Crystal, Symmetry, Case, measured, Functional, Remark, Result
Ta2V3B12, "C2/m, #12", -, -, r2SCAN meta-GGA, -, magnetic moment 0.00 μB/atom
RbLaZn2Sb2O, P4/nmm, -, -, r2SCAN+rVV10, -, magnetic moment 0.00 μB/atom
La4Ni13Br, "R-3m, #166", -, -, "r2SCAN, with faces that a learned potential relaxed and DFT didn't", -, "formation energy of a 5 nm particle, from slabs that a learned potential relaxed and DFT didn't -0.219 eV per atom"
AcRu2Ge2, "Pnma, #62", -, -, r2SCAN meta-GGA, -, energy of the cheapest swap of two unlike atoms 1.43 eV
antiperovskite La3SnC(100) surface, -, -, -, r2SCAN meta-GGA, -, surface energy 0.76 J/m2
ZrZn3, "P63/mmc, #194", -, -, r2SCAN meta-GGA, -, volume 16.0 Å³/atom
BaSrAl2Ge2N6, "Pmc21, #26", -, -, DD-RSH-CAM, -, computed band gap by DD-RSH-CAM 3.82 eV
La3Cu3Bi4, I-43d, -, -, r2SCANh, -, formation energy -0.83 eV/atom
Lu2Th(CN2)5, "Pmmm, #47", -, -, r2SCAN meta-GGA, -, magnetic moment 0.00 μB/atom
Cd2Ni(BF4)2F6(0001) surface, "P-3, #147", -, -, "HSE06, as a correction to r2SCAN+rVV10", -, ionisation energy by HSE06 12.86 eV; electron affinity by HSE06 at the most stable face 8.74 eV
molybdenum(VI) oxide, "P63, #173", -, "MoO3 (orthorhombic, Pnma): formation enthalpy -745 kJ/mol (298 K)", r2SCAN meta-GGA, -, formation energy -2.06 eV/atom
Ni7IrAs7TeSe8(100) surface, "P1, #1", slab: large, -, "BEEF-vdW, on RPBE's structures", -, adsorption energy of H by BEEF-vdW -0.26 eV
spinel hafnium(IV) nitride, -, -, "Hf3N4 (I-43d): bulk modulus 227 GPa (powder, compression measurements)", r2SCAN meta-GGA, -, bulk modulus 230 GPa
Na4ZnWN4, "I222, #23", -, -, "derived from HSE06, and from the study of doping limits (r2SCAN, against HSE06's band edges)", -, span between the two doping limits 1.48 eV
Ba2LaIn4B4N4, "P-6m2, #187", -, -, DFT (PBEsol), -, shear modulus 38 GPa; Young's modulus 95 GPa
α-vanadium(IV) oxide sulfate, -, -, -, r2SCAN meta-GGA, the magnetic order is undecided, largest atomic moment 0.71 μB; magnetisation 0.15 T; lead of parallel spins over the best other order 0.0 meV per magnetic atom
Cs2Sn2Te5, "I-42m, #121", -, -, HSE06+D3, -, formation energy -0.52 eV/atom
Mg8Hg4Ti8O11, "P-3m1, #164", -, -, r2SCAN meta-GGA, the magnetic order is undecided, largest atomic moment 0.62 μB; magnetisation 0.05 T; size of the spin polarisation at Fermi level 19 %; lead of parallel spins over the best other order 0.0 meV per magnetic atom
MgTa2N, "P63/mmc, #194", -, -, r2SCAN meta-GGA, -, formation energy -0.48 eV/atom
SrCaN(10-15) surface, "P3m1, #156", -, -, r2SCAN+rVV10, -, surface energy 0.65 J/m2
Li3B2N2, Immm, (101) surface, -, r2SCAN+rVV10, -, surface energy 0.64 J/m2
Ca14Ac7P6NI28, "P3, #143", -, -, "r2SCAN+U ΔSCF, scaled to measurement", -, estimated energy of Ce³⁺'s lowest 4f-5d absorption 2.30 eV
Ta2CSeS, "P321, #150", -, -, optB88-vdW, -, volume 17.3 Å³/atom
LiNi8Ga3O16, "C2, #5", -, -, r2SCAN meta-GGA, -, formation energy -1.43 eV/atom
Al2SbAs, "Pmm2, #25", ISPIN = 1, -, r2SCAN+rVV10, -, volume 25.8 Å³/atom
Na4LiCu5O6F2, "P21/m, #11", -, -, r2SCAN meta-GGA, -, shear modulus 30 GPa; Young's modulus 75 GPa
beta-silver telluride, -, -, density 8.318 g/cm³, r2SCANh, -, computed least direct gap 0.22 eV; density 8.23 g/cm³; energy above competing phases 7 meV/atom
Zr3Ir3SiP2, P-62m, -, -, r2SCAN meta-GGA, the magnetic order is undecided, magnetic moment 0.07 μB/atom
TaMoS4, "Pbcm, #57", -, -, r2SCAN meta-GGA, -, volume 19.6 Å³/atom
Ni9Sn4Te8, "P63/mmc, #194", -, -, DFT-LDA, -, bulk modulus 95 GPa
zircon-type holmium arsenate, -, -, -, HSE06 hybrid DFT, 4f levels left out, computed least direct gap 6.12 eV; computed band gap with spin-orbit coupling 6.12 eV
IrIn, "Cmcm, #63", -, -, r2SCAN meta-GGA, -, shear modulus 42 GPa; Young's modulus 117 GPa